First-principles data

1. Y6Ru4ZnCd (P4/mmm), -1.5% uniaxial strain along [001]: r2SCAN mean atomic volume 21 Å^3/atom
2. Pt (R-3m): HSE06 mean atomic volume 15 Å^3/atom [experiment: Pt (Fm-3m): volume = 15.09 Å³/atom (diffraction)]
3. trigonal In2GeSTe2 (P3m1): r2SCAN mean atomic volume 27 Å^3/atom
4. cubic MnGe (Pm-3m): r2SCAN mean atomic volume 16 Å^3/atom